Simulation summary

[r²SCAN, Reuss's bound at 300 K] h-MgO [P63/mmc]: BR (300 K, r2SCAN) = 131.0 GPa [measured: MgO (phase not stated): bulk modulus = 164.6 GPa (single crystal, 73 K, from single-crystal elastic constants)]
[r²SCAN, Reuss's bound at 300 K] Ca4LuO(BO3)3 [Cm]: BR (300 K, r2SCAN) = 106.9 GPa
[r²SCAN, Reuss's bound at 300 K] La6Mg23Si [Fm-3m]: BR (300 K, r2SCAN) = 37.5 GPa
[r²SCAN, Reuss's bound at 300 K] MgBeO2 [I-42d]: BR (300 K, r2SCAN) = 155.1 GPa
[r²SCAN, Reuss's bound at 300 K] gamma-Y2Si2O7: BR (300 K, r2SCAN) = 139.7 GPa [measured: bulk modulus = 112 GPa (γ, ceramic)]
[r²SCAN, Reuss's bound at 300 K] delafossite CuGaO2 [R-3m]: BR (300 K, r2SCAN) = 160.2 GPa [measured: bulk modulus = 202 GPa (delafossite, powder)]
[r²SCAN, Reuss's bound at 300 K] ScIr(BO3)2 [R-3]: BR (300 K, r2SCAN) = 187.6 GPa
[r²SCAN, Reuss's bound at 300 K] ThC2 [I4/mmm]: BR (300 K, r2SCAN) = 139.4 GPa
[r²SCAN, Reuss's bound at 300 K] GaRuO4 [P21/c]: BR (300 K, r2SCAN) = 213.1 GPa
[r²SCAN+rVV10, Reuss's bound at 300 K] NaLi11P4 [Pm-3m]: BR (300 K, r2SCAN) = 39.5 GPa
[r²SCAN, Reuss's bound at 300 K] double perovskite Cs2AgInF6 [Fm-3m]: BR (300 K, r2SCAN) = 43.3 GPa
[r²SCAN, Reuss's bound at 300 K] YPd3Se4 [Pm-3n]: BR (300 K, r2SCAN) = 93.7 GPa
[r²SCAN, Reuss's bound at 300 K] LaRhSn [P-62m]: BR (300 K, r2SCAN) = 94.7 GPa
[r²SCAN, Reuss's bound at 300 K] Sr6Mg23In [Fm-3m]: BR (300 K, r2SCAN) = 28.3 GPa
[r²SCAN, Reuss's bound at 300 K] Sc6Ni18Ge11 [Immm]: BR (300 K, r2SCAN) = 153.2 GPa
[r²SCAN, Reuss's bound at 300 K] elpasolite Cs2KCrF6: BR (300 K, r2SCAN) = 35.7 GPa
[r²SCAN, Reuss's bound at 300 K] SrZrO3 [Pnma]: BR (300 K, r2SCAN) = 154.0 GPa [measured: bulk modulus = 157 GPa (powder, quoted from McKnight et al. and Knight and Bull)]
[r²SCAN, Reuss's bound at 300 K] ZnCo2O4 [P4122]: BR (300 K, r2SCAN) = 201.5 GPa
[r²SCAN, Reuss's bound at 300 K] Be2GeO4 [Pc]: BR (300 K, r2SCAN) = 127.6 GPa
[r²SCAN, Reuss's bound at 300 K] SrCa3Al6O12 [R3m]: BR (300 K, r2SCAN) = 48.3 GPa
[r²SCAN, Reuss's bound at 300 K] CaZrO2 [P63/mmc]: BR (300 K, r2SCAN) = 164.7 GPa
[r²SCAN, Reuss's bound at 300 K] Sc2InS4 [Fd-3m]: BR (300 K, r2SCAN) = 56.8 GPa
[r²SCAN, Reuss's bound at 300 K] GdNbO4 [C2/c]: BR (300 K, r2SCAN) = 128.4 GPa [measured: bulk modulus = 164 GPa (powder, high-pressure X-ray diffraction)]
[r²SCAN, Reuss's bound at 300 K] body-centered tetragonal ZnO: BR (300 K, r2SCAN) = 130.5 GPa [measured: ZnO (wurtzite, P63mc): bulk modulus = 139 GPa]
[r²SCAN, Reuss's bound at 300 K] Fe7Ga [Im-3m]: BR (300 K, r2SCAN) = 163.1 GPa
[r²SCAN, Reuss's bound at 300 K] zircon LuVO4: BR (300 K, r2SCAN) = 144.9 GPa [measured: bulk modulus = 147 GPa (powder, high-pressure X-ray diffraction in methanol-ethanol)]
[r²SCAN, Reuss's bound at 300 K] cubic RuTe2: BR (300 K, r2SCAN) = 115.8 GPa
[r²SCAN, Reuss's bound at 300 K] MnCo2B4 [Immm]: BR (300 K, r2SCAN) = 247.5 GPa
[r²SCAN, Reuss's bound at 300 K] BaLa2ZnO5 [I4/mcm]: BR (300 K, r2SCAN) = 111.8 GPa
[r²SCAN, Reuss's bound at 300 K] Li4Nd3Ge4 [Immm]: BR (300 K, r2SCAN) = 57.1 GPa
[r²SCAN, Reuss's bound at 300 K] Na6MgCl8 Suzuki phase: BR (300 K, r2SCAN) = 20.8 GPa
[r²SCAN, Reuss's bound at 300 K] ScAlTeO6 [P312]: BR (300 K, r2SCAN) = 171.1 GPa